- LiBO2 (space group P21/c), at 6 GPa: DFT (PBE) (remark: doubtful) electron band mass 1.79 m₀
- PtSe2, sheet: GLLB-SC electron band mass 0.30 m₀
- Ni2PClBr2, 2D form, uniaxial strain of +1.5% in the sheet plane, transverse to the shortest primitive vector: RPBE (remark: doubtful) work function 5.69 eV
- Pt8GeSi7 (space group Pm, monoclinic): DFT (PBE) mean atomic volume 15.6 A^3/atom
- argutite (germanium dioxide), +1.6% strain applied along the [100] axis: DFT (LDA) mean clamped-ion dielectric constant 4.454, directionally averaged long-wavelength refractive index 2.110; vs expt.: unstrained GeO2 (P42/mnm): electronic permittivity 4.1 (in the basal plane); unstrained GeO2 (tetragonal, rutile, P42/mnm): refractive index 2.05
- alpha-cristobalite silica (space group P41212, tetragonal), -1% strain applied along the [001] axis: DFT (PBE) a-axis length 5.088 Å, cell length c 7.039 Å, mass per unit volume 2.190 g/cm^3, mean nearest-neighbour distance 1.625 Å, minimum distance from Si to its nearest neighbors 1.625 Å, longest Si–X distance (X = first-shell neighbor) 1.625 Å; vs expt.: unstrained SiO2 (cristobalite, P41212): density 2.26 g/cm³ (X-ray density, phase in fly ash sintered at 1200 C, X-ray diffraction); unstrained SiO2 (α-cristobalite, P41212): a = 4.97, c = 6.93 Å (298 K)
- InYAl2N4 (space group P-42m, tetragonal), (110) in-plane biaxial strain of +0.5%: DFT (PBE) mean atomic volume 13.7 A^3/atom
- SrBi2O6 (space group P-31m, trigonal), +1.5% strain applied along the [0001] axis: DFT (PBEsol) (remark: without LO-TO splitting) top zone-centre optical mode 555 1/cm
- Sr2TiNbO6 (space group P4/mmm, tetragonal), (001) in-plane biaxial strain of -2%: DFT (PBE) density of states within about 0.2 eV of the Fermi energy 0.196 states/eV per atom, ΔE vs. the undeformed cell 13.04 meV per atom, average in-plane normal stress (+ tensile, − compressive) -8.306 GPa
- HfZr2S6 (space group I4/mmm, tetragonal): DFT (PBE) mean atomic volume 20.3 A^3/atom
- WCrB8 (space group C2/m, monoclinic), (001) in-plane biaxial strain of +2.4%: MACE-MPA-0 (machine-learned potential) mean atomic volume 8.4 A^3/atom
- Au2PdSn (space group C2/m, monoclinic), P = 0.5 GPa: DFT (PBEsol) density of states within about 0.2 eV of the Fermi energy 0.420 states/eV per atom, average Fermi velocity 8.389 10⁵ m/s